First-principles data

At the r2SCAN meta-GGA level, Mg3Au (space group P63/mmc) shows a volume of 20.0 Å³/atom. When it is measured, the volume is 19.72 Å³/atom (diffraction).